Simulation summary

yttrium(III) fluoride (P-3m1), (10-10) face, thickness t = 6.8 Å; DFT-PBE; ionization potential 8.68 eV
ordered InSe0.5S0.5 (R3m), 2D sheet, 1L; r2SCAN+rVV10 (remark: doubtful); ionization potential 6.43 eV
gallium monophosphide, (110) face, thickness t = 13.6 Å; rSCAN; ionization potential 5.64 eV [experiment: ionisation energy = 6.01 eV ((110) face)]
ZrHf2S6 (R-3), 2D sheet, 1L; DFT-PBE; ionization potential 6.36 eV
SnTiHf4S12 (P-1), 2D sheet, number of layers: 2; r2SCAN+D3(BJ); ionization potential 6.70 eV
cubic diamond (carbon), (110) face, H-capped slab of thickness 6.3 Å; DFT-r2SCAN; ionization potential 3.32 eV
α-PtO2 (P-3m1), sheet, 1 layer; rev-vdW-DF2; ionization potential 7.24 eV
H2CdO2 (P-3m1), sheet, 2 layers; DFT (LDA); ionization potential 4.33 eV
VKSe2 (C2/c), (001) face, thickness t = 7.8 Å; DFT-PBEsol; ionization potential 4.05 eV
scheelite-type lead tungsten oxide (I4_1/a), (001) face, thickness t = 9.0 Å; DFT-PBE; ionization potential 7.13 eV
lithium iodide, slab model of the (110) surface, around 10 Å in thickness; HSE03; ionization potential 6.21 eV
CaSrPBr, slab model of the (110) surface, thickness ≈ 9 Å, indices referred to the ordered cell; DFT-HSE06; ionization potential 3.66 eV
SnSiGe2 (R3m), (11-20) surface, 4.2 Å film, hydrogen-capped; LAK; ionization potential 5.20 eV
AlIn2Cu3O6 (C2/m), (100) face, thickness t = 21.4 Å; DFT-PBE; ionization potential 5.66 eV
ordered Hg0.8Zn0.2Se0.2Te0.8 (R3m), (11-20) face, thickness t = 4.5 Å; DFT-r2SCAN; ionization potential 5.29 eV
CaMg2Sb2 (P-3m1), (0001) surface, 7.5 Å film; DFT-r2SCAN; ionization potential 4.11 eV